When P substituting for Zn (4-fold site) in Zn2TiO4 (space group P4322) (1 in 8) is calculated with DFT-HSE06, the calculated widest gap near the Fermi level is 1.486 eV, the calculated gap between filled and empty levels is 1.486 eV, the net spin moment of the cell is 1 μB and the largest spin moment on one atom is 0.363 μB. Experiment gives undoped Zn2TiO4 (cubic inverse spinel, Fd-3m) an optical gap of 3.56 eV (direct Tauc plot, phase assigned within multiphase powder, diffuse reflectance Tauc plot).
We ran DFT-HSE06 on the (101) face of SrNi4Ga2 (space group I4/mcm) (film thickness 13.1 Å) (remark: doubtful: it includes the strain energy of another functional's geometry) and found that its surface energy is 1.21 J/m2.
When clinopyroxene magnesium metagermanate (space group C2/c) is calculated with DD-PBE0, the calculated widest gap near the Fermi level is 5.988 eV and the calculated gap between filled and empty levels is 5.988 eV. In experiments on MgGeO3 (Pbca), the optical gap is 5.68 eV (polycrystal, 295 K, diffuse reflectance).
When the point defect Ar_{i}^0 in CsTiO6I (space group P312) (27-atom cell, μ_i = μ_i(pure element)) is calculated with DFT-r2SCAN, the formation energy is 0.74 eV.
We ran HSEsol on the (010) face of HfZr3N2 (space group Amm2) (film thickness 3.8 Å) and found that its work function is 3.57 eV.
We ran HSE12s on the (100) face of FePt4 (space group I4/m) (film thickness 12.2 Å) and found that its calculated band gap is 0.00 eV.
We ran MACE-MPA-0+D3(BJ) (machine-learned potential) on Sc8Se6Te5S (space group Pm) and found that its shear modulus (Hill average) is 23.05 GPa, its Young's modulus (Hill average) is 54.80 GPa, its highest zone-centre vibration of the computed cell is 301.9 cm⁻¹, its energy of mixing from Sc4Se3Te3 and Sc4Se3S3 in the R-3m structure is 4.967 meV/atom and its Poisson's ratio (Hill average) is 0.189.
When a neutral W vacancy in TiW2NbSe8 (space group P-6m2) (36-atom cell) is calculated with MS-B86bl, the density of states within about 0.4 eV of the Fermi level is 0.524 states/eV per atom.
When the point defect Ca_{Zn}^0 (8-fold site) in Ca2Au3Zn6 (space group P31m) (33-atom cell, μ_i = μ_i(pure element)) is calculated with DFT-HSE06 (remark: doubtful: it includes the strain energy of another functional's geometry), the formation energy is 1.02 eV.
We ran DFT-PBEsol on the point defect Cd_{Zn}^0 (next to 4 S) in Cd4Zn2S5Te (space group P3m1) (36-atom supercell) and found that its calculated widest gap near the Fermi level is 0.225 eV and its calculated gap between filled and empty levels is 0.225 eV.
We ran DFT-PBEsol on the point defect Fe_{Co} in Ru2CoAl3 (space group I4/mmm) (x_Fe = 12.5%) and found that its density of states within about 0.4 eV of the Fermi level is 0.675 states/eV per atom, its spin polarisation near the Fermi level is -9.16 %, its net spin moment of the cell is 2.527 μB and its largest spin moment on one atom is 1.901 μB.
When the point defect Ag_{Zn}^0 (site 1 of 2) in Ag12Zn3Ga (space group P4/mmm) (32-atom cell, μ_i = μ_i(pure element)) is calculated with DFT-HSE06 (remark: doubtful: it includes the strain energy of another functional's geometry), the formation energy is 0.15 eV.
When Ba2SrAg (space group Pnma) is calculated with BLYP (remark: doubtful: it includes the strain energy of another functional's geometry), the formation energy is -0.26 eV/atom.
We ran HSEsol on a slab model of the (110) surface of W2IrRh (thickness: approx. 8 Å) and found that its density of states within about 0.2 eV of the Fermi level is 0.731 states/eV per atom.
We ran DFT-PBEsol on the point defect Co_{Mg} (6-fold site) in magnesium orthosilicate (space group Cmc21) (x_Co = 8.33%) and found that its net spin moment of the cell is 3 μB and its largest spin moment on one atom is 2.448 μB.
When the point defect In_{Al} (site 1 of 4) in aluminum (space group P31m) (1-in-54 replacement) is calculated with DFT-PBEsol, the substitution energy is 0.69 eV.
When the point defect V_{S}^0 (site 1 of 5) in W3MoS5Te3 (space group P3m1) (36-atom supercell) is calculated with DFT (LDA), the net spin moment of the cell is 0.003 μB and the largest spin moment on one atom is 0.001 μB.
When the (100) surface of Sc2ZrO (space group Cmmm) (9.5 Å film) is calculated with DFT-r2SCAN, the mean distance to the nearest neighbour is 2.222 Å, the distance between the film's outermost nuclei is 7.532 Å and the shortest distance between two atoms is 2.165 Å.
We ran DFT-HSE06 on Ca2Ir4ZnP3 (space group P-4m2) and found that its density of states within about 0.4 eV of the Fermi level is 0.306 states/eV per atom.
When the point defect V_{La}^0 (site 2 of 5) in La14AlSn (space group P4/mmm) (32-atom supercell) is calculated with DFT-r2SCAN, the mean outward shift of the defect site's first shell of neighbours is -0.038 Å and the largest shift of a host atom is 0.306 Å.
We ran r2SCAN+SOC on As substituting for Bi in NiBi2 (space group Pa-3) (1 in 16) (remark: doubtful: it includes the strain energy of another functional's geometry) and found that its substitution energy is -0.22 eV.
We ran vdW-DF-cx on Hf4Nb2Al3C3 (space group C2/c) and found that its density of states within about 0.4 eV of the Fermi level is 0.354 states/eV per atom.
We ran EV93 on a slab model of the (0001) surface of rhodium (roughly 13 Å in thickness, outermost Rh sites occupied by Ni) and found that its magnetic moment is 0.43 μB/atom.
When the point defect W_{Mo} (site 2 of 2) in V5Mo3 (space group P4/mmm) (1-in-12 replacement) is calculated with DFT-HSE06, the density of states within about 0.4 eV of the Fermi level is 0.888 states/eV per atom.
When the (100) face of V5Ru2 (space group C2/m) (film thickness 4.6 Å) is calculated with r2SCAN+SOC, the density of states within about 0.2 eV of the Fermi level is 1.405 states/eV per atom.
We ran DFT-HSE06 on the (10-10) face of Pd7Ag2 (space group P-31m) (film thickness 8.3 Å) and found that its density of states within about 0.2 eV of the Fermi level is 0.869 states/eV per atom.
When TiPt3Te8 (space group P-3m1) is calculated with r2SCAN+D3(BJ), the density of states within about 0.4 eV of the Fermi level is 0.472 states/eV per atom.
When the (100) face of HfNbAu (space group P4/nmm) (film thickness 3.4 Å) is calculated with DFT-HSE06 (remark: doubtful: it includes the strain energy of another functional's geometry), the surface energy is 2.10 J/m2.
When Si substituting for P (next to 3 Al and 1 In) in InAl7P2As6 (space group R3m) (1 in 6) is calculated with DFT-r2SCAN, the lattice constant a is 4.025 Å, the lattice constant c is 78.77 Å, the mean distance from the doped site to its 4 nearest neighbours is 2.479 Å and the change in volume per atom is 0.480 %.
We ran DFT (LDA) on ruthenium dioxide (space group Pa-3) and found that its density of states within about 0.4 eV of the Fermi level is 0.549 states/eV per atom.
When the point defect H_{i}^0 in Ge7Si7C2 (space group Cm) (32-atom supercell) is calculated with DFT-r2SCAN (remark: doubtful: the moment doesn't fit the electron count, so bands are partly filled on this k-mesh), the net spin moment of the cell is 0.575 μB and the largest spin moment on one atom is 0.115 μB.
We ran DFT-r2SCAN on a substitutional Mn impurity at the Y site in thortveitite-type Y2Si2O7 (sublattice concentration 1/6) and found that its substitution energy is 5.80 eV.